Computed values

DFT-PBEsol gives ordered SnSe0.5Te0.5 in P4/mmm a cell volume per atom of 28.8 Å^3/atom. MACE-MPA-0 (machine-learned potential) predicts that BiLiO6Zr2 in R3 has a ΔHf of -2.72 eV/atom. DFT-PBEsol gives CdP2Sn in R3m (under uniaxial strain of +0.75% in the [0001] direction) a lattice parameter along the a axis of 4.160 Å, a c of 20.36 Å, a crystal density of 4.785 g/cm3, an average nearest-neighbor distance of 2.503 Å, a minimum distance from Cd to its nearest neighbors of 2.487 Å and a longest Cd bond length in the first coordination shell of 2.638 Å. In experiments on unstrained CdP2Sn (chalcopyrite, I-42d), the density is 4.86 g/cm³ (from lattice constants). DFT-PBE predicts that AlB2P2Sb in P3m1 has a cell volume per atom of 17.0 Å^3/atom. PET-OMat-S (machine-learned potential) gives CoNi3Pt4 in P4mm a C44 of 101.7 GPa, a VRH Poisson's ratio of 0.328, an isotropic aggregate VP of 4.427 km/s, a transverse elastic wave velocity in the polycrystal of 2.241 km/s and a Debye temperature (elastic) of 315.0 K. PET-OMat-S+D3(BJ) (machine-learned potential) gives AsIn3P2 in P3m1 ((0001) biaxial strain, ε = -1.5%) (remark: without LO-TO splitting) a highest phonon wavenumber at q = 0 (without LO–TO splitting) of 328 cm⁻¹. DFT-PBEsol predicts that CoNiPt2 in P3m1 ((0001) biaxial strain, ε = -3%) has a magnetic moment of 0.77 Bohr magnetons per atom. DFT-PBEsol predicts that N5Ti2VW2 in I4mm has a crystal density of 10.25 g/cm3, an average nearest-neighbor distance of 2.075 Å, a lattice parameter along the a axis of 2.981 Å, a c of 21.32 Å and an average W-site bond length (6 nearest neighbors) of 2.133 Å. PBE+U predicts that CdMnS2 in Cm has a cell volume per atom of 24.6 Å^3/atom. DFT (r2SCAN) predicts that gamma′-Ni3Al in Pm-3m has a mean density of states in a window of roughly ±0.2 eV centred on EF of 0.580 states/eV per atom, an average vF of 3.155 10⁵ m/s, a spin polarization near EF of -62.48 % and a largest local spin magnetic moment μ_spin of 0.333 μ_B. When it is measured, the ordered moment is 0.075 μB (cubic Cu3Au type (L1_2), for Ni, magnetisation). HSE06@PBE gives CuPt-type In0.5Ga0.5P a calculated VBM–CBM gap of 1.19 eV. As measured, it has a band gap of 1.85 eV (CuPt-ordered, 298 K, ordered alloy, smallest gap observed). DFT-PBEsol gives AsSc in P63/mmc (initial structure: wurtzite) a crystal density of 4.074 g/cm3, an average nearest-neighbor distance of 2.656 Å, a lattice parameter along the a axis of 4.601 Å, a c of 5.331 Å and a minimum nearest-neighbour distance for Sc of 2.656 Å. DFT-PBE predicts that B3Co4 in C2/c ((100) biaxial strain, ε = +1.5%) has a cell volume per atom of 8.5 Å^3/atom. r2SCAN+D3(BJ) predicts that ordered In0.75Al0.25P in Cm (with the lattice vectors of Ga3AlP4) has a harmonic average of the effective mass of holes over crystal directions of 0.283 mₑ. DFT-PBEsol predicts that hexagonal La2O3 ((10-10) biaxial strain, ε = -0.75%) (remark: doubtful) has a harmonic average of the effective mass of holes over crystal directions of 1.445 mₑ. DFT-PBEsol gives MoO5V in P4/n (applied [001]–[110] shear of +1.2%) a calculated VBM–CBM gap of 0.00 eV. Measurements on unstrained MoO5V (P4/n) find an optical gap of 0.9 eV (direct allowed plot, lower of two edges, photoacoustic spectroscopy).